Computed values

| crystal | space group | system | method | result | observed |
|---|---|---|---|---|---|
| MgZn3O4 | Pm | - | PBEsol | a-axis length 5.193 angstrom; length of lattice vector b 3.256 angstrom; unit cell dimension c 5.609 angstrom; crystal density 4.979 g/cm3; mean nearest-neighbour distance 1.971 angstrom; lattice angle β of the conventional cell 90.01 deg | - |
| AlAsO4 | No. 82 | - | PBE | a-axis length 5.177 angstrom; unit cell dimension c 7.634 angstrom; crystal density 2.693 g/cm3; mean nearest-neighbour distance 1.715 angstrom | AlAsO4 (alarsite, P3121): density 3.32 g/cm³ |
| KTl2FeF6 | Fm-3m | - | PBE+U | a-axis length 9.021 angstrom | - |
| TaW2Mo2C5 | No. 156 | pressurized to 1.5 GPa | PBE | a-axis length 2.937 angstrom; unit cell dimension c 14.23 angstrom; crystal density 12.51 g/cm3; mean nearest-neighbour distance 2.198 angstrom; minimum first-shell distance around C 2.175 angstrom; distance from C to its farthest first-shell neighbor 2.268 angstrom | - |
| Li3PS4 | No. 121 | uniaxial strain ε = -2% along [110] | PBEsol | a-axis length 5.493 angstrom; unit cell dimension c 10.10 angstrom; crystal density 1.961 g/cm3; mean nearest-neighbour distance 2.188 angstrom; minimum first-shell distance around P 2.053 angstrom; distance from P to its farthest first-shell neighbor 2.054 angstrom | - |
| Co3NiSi8 | No. 47 | uniaxial strain ε = +3% along [100] | PBE | a-axis length 3.907 angstrom; length of lattice vector b 5.274 angstrom; unit cell dimension c 7.605 angstrom; crystal density 4.877 g/cm3; mean nearest-neighbour distance 2.313 angstrom; minimum first-shell distance around Ni 2.354 angstrom | - |
| AgF2 | - | atomically thin sheet | PBEsol | a-axis length 3.870 angstrom; length of lattice vector b 5.910 angstrom; mean nearest-neighbour distance 2.073 angstrom; separation of the outermost nuclei along the surface normal 1.794 angstrom | - |
| TiNiGa | P-62m | - | PBEsol | a-axis length 6.705 angstrom; unit cell dimension c 3.105 angstrom; crystal density 7.263 g/cm3; mean nearest-neighbour distance 2.474 angstrom | a = 6.798, c = 3.167 Å (diffraction) |
| In2GaAlSb4 | No. 6 | +1.6% equibiaxial strain in (100) | PBEsol | a-axis length 6.206 angstrom; length of lattice vector b 4.548 angstrom; unit cell dimension c 9.107 angstrom; crystal density 5.255 g/cm3; mean nearest-neighbour distance 2.707 angstrom; minimum first-shell distance around Sb 2.661 angstrom | - |
| Rb2CoP2O7 | No. 9 | - | PBE+U | a-axis length 7.426 angstrom; length of lattice vector b 12.87 angstrom; unit cell dimension c 9.909 angstrom; lattice angle β of the conventional cell 110.4 deg | - |
| GeSb2Se4 | No. 119 | - | PBE | a-axis length 5.733 angstrom; unit cell dimension c 11.34 angstrom; crystal density 5.631 g/cm3; mean nearest-neighbour distance 2.840 angstrom | - |
| TiSi | Cmmm | +4.5% biaxial strain in the (001) plane | PBE | a-axis length 3.807 angstrom; length of lattice vector b 4.418 angstrom; unit cell dimension c 3.659 angstrom; crystal density 4.099 g/cm3; mean nearest-neighbour distance 2.640 angstrom; minimum first-shell distance around Ti 2.640 angstrom | unstrained TiSi (Pnma): density 4.21 g/cm³ (X-ray) |
| ZrTiN2 | P4/mmm | - | PBE | a-axis length 3.151 angstrom; unit cell dimension c 4.438 angstrom; crystal density 6.296 g/cm3; mean nearest-neighbour distance 2.219 angstrom; minimum first-shell distance around Ti 2.219 angstrom; distance from Ti to its farthest first-shell neighbor 2.228 angstrom | - |
| Sn2SiGeO8 | No. 1 | -1.6% equibiaxial strain in (010) | PBEsol | a-axis length 5.143 angstrom; length of lattice vector b 5.254 angstrom; unit cell dimension c 9.000 angstrom; crystal density 3.632 g/cm3; mean nearest-neighbour distance 1.782 angstrom; minimum first-shell distance around Ge 1.746 angstrom | - |
| YInN2 | No. 166 | pressurized to 4.5 GPa | PBEsol | a-axis length 3.381 angstrom; unit cell dimension c 15.82 angstrom; crystal density 7.372 g/cm3; mean nearest-neighbour distance 2.353 angstrom; minimum first-shell distance around Y 2.359 angstrom; distance from Y to its farthest first-shell neighbor 2.359 angstrom | - |
| corundum-type In2O3 | No. 167 | +1.2% equibiaxial strain in (0001) | PBE | a-axis length 5.648 angstrom; unit cell dimension c 14.60 angstrom; crystal density 6.862 g/cm3; mean nearest-neighbour distance 2.171 angstrom; minimum first-shell distance around O 2.171 angstrom; distance from O to its farthest first-shell neighbor 2.299 angstrom | unstrained In2O3 (rhombohedral, R-3c): density 7.31 g/cm³; unstrained In2O3 (α, corundum, R-3c): a = 5.487, c = 14.51 Å |
| La2ScAlO6 | No. 123 | pressurized to 4.5 GPa | LDA | a-axis length 3.869 angstrom; unit cell dimension c 7.611 angstrom; crystal density 6.497 g/cm3; mean nearest-neighbour distance 2.039 angstrom; minimum first-shell distance around Al 1.789 angstrom; distance from Al to its farthest first-shell neighbor 1.934 angstrom | - |
| hcp Re | - | uniaxial strain ε = +1.6% along [1-100] | PBE | a-axis length 2.802 angstrom; unit cell dimension c 4.464 angstrom; crystal density 20.59 g/cm3; mean nearest-neighbour distance 2.751 angstrom; minimum first-shell distance around Re 2.751 angstrom; distance from Re to its farthest first-shell neighbor 2.802 angstrom | unstrained Re (hcp, P63/mmc): a = 2.76, c = 4.46 Å (298 K); unstrained Re (hexagonal close-packed, P63/mmc): density 21.04 g/cm³ |
| AuAg2CuIn12 | No. 25 | pressurized to 0.5 GPa | r2SCAN | a-axis length 4.668 angstrom; length of lattice vector b 5.961 angstrom; unit cell dimension c 13.94 angstrom; crystal density 7.937 g/cm3; mean nearest-neighbour distance 2.780 angstrom; minimum first-shell distance around In 2.651 angstrom | - |
| Pb2SnS2Se | I4mm | - | PBEsol | a-axis length 4.192 angstrom; unit cell dimension c 17.75 angstrom; crystal density 7.203 g/cm3; mean nearest-neighbour distance 2.891 angstrom; minimum first-shell distance around Se 2.964 angstrom; distance from Se to its farthest first-shell neighbor 3.055 angstrom | - |
| HfMo5CN5 | No. 156 | - | PBE | a-axis length 2.903 angstrom; unit cell dimension c 17.18 angstrom; crystal density 9.805 g/cm3; mean nearest-neighbour distance 2.191 angstrom; minimum first-shell distance around Mo 2.176 angstrom; distance from Mo to its farthest first-shell neighbor 2.223 angstrom | - |
| TiTa2NbC4 | R3m | -1% biaxial strain in the (0001) plane | PBEsol | a-axis length 3.091 angstrom; unit cell dimension c 30.72 angstrom; crystal density 10.79 g/cm3; mean nearest-neighbour distance 2.188 angstrom; minimum first-shell distance around Nb 2.203 angstrom; distance from Nb to its farthest first-shell neighbor 2.216 angstrom | - |
| BaSrTi2O6 | Imm2 | +2.4% biaxial strain in the (010) plane | PBE | a-axis length 5.830 angstrom; length of lattice vector b 7.801 angstrom; unit cell dimension c 5.870 angstrom; crystal density 5.184 g/cm3; mean nearest-neighbour distance 2.042 angstrom; minimum first-shell distance around Ba 2.772 angstrom | - |
| LaIr3 | No. 166 | pressurized to 16 GPa | r2SCAN | a-axis length 5.267 angstrom; unit cell dimension c 26.05 angstrom; crystal density 17.09 g/cm3; mean nearest-neighbour distance 2.708 angstrom; minimum first-shell distance around La 3.041 angstrom; distance from La to its farthest first-shell neighbor 3.658 angstrom | LaIr3 (rhombohedral PuNi3 type, R-3m) at ambient pressure: a = 5.32, c = 26.34 Å (hexagonal setting, diffraction) |
| SnGeS3Se | P3m1 | - | PBE+D3(BJ) | a-axis length 3.579 angstrom; unit cell dimension c 11.69 angstrom; crystal density 4.692 g/cm3; mean nearest-neighbour distance 2.532 angstrom | - |
| CsSnF3 | Pm-3m | - | PBEsol | a-axis length 4.716 angstrom; crystal density 4.885 g/cm3; mean nearest-neighbour distance 2.554 angstrom | - |
| Ta2NbW3 | No. 65 | - | r2SCAN | a-axis length 3.225 angstrom; length of lattice vector b 4.598 angstrom; unit cell dimension c 13.61 angstrom; crystal density 16.56 g/cm3; mean nearest-neighbour distance 2.780 angstrom; minimum first-shell distance around Ta 2.778 angstrom | - |
| Ta2NbCo9 | P-3m1 | at 5 GPa | r2SCAN | a-axis length 5.063 angstrom; unit cell dimension c 6.201 angstrom; crystal density 11.89 g/cm3; mean nearest-neighbour distance 2.530 angstrom; minimum first-shell distance around Nb 2.530 angstrom; distance from Nb to its farthest first-shell neighbor 2.531 angstrom | - |
| EuOs4Sb12 | Im-3 | - | PBE+U | a-axis length 9.439 angstrom | a = 9.325 Å (single crystal, 296 K, single-crystal X-ray diffraction) |
| CsNaF2 | No. 166 | +1.5% equibiaxial strain in (0001) | PBE | a-axis length 3.863 angstrom; unit cell dimension c 19.03 angstrom; crystal density 3.926 g/cm3; mean nearest-neighbour distance 2.651 angstrom; minimum first-shell distance around Cs 2.954 angstrom; distance from Cs to its farthest first-shell neighbor 2.954 angstrom | - |
| InGaP2 | No. 31 | uniaxial strain ε = +1% along [100] | PBEsol | a-axis length 4.029 angstrom; length of lattice vector b 8.019 angstrom; unit cell dimension c 5.622 angstrom; crystal density 4.507 g/cm3; mean nearest-neighbour distance 2.397 angstrom; minimum first-shell distance around In 2.521 angstrom | - |
| BaSrHfZrO6 | No. 216 | - | PBE | a-axis length 8.379 angstrom; crystal density 6.668 g/cm3; mean nearest-neighbour distance 2.265 angstrom | - |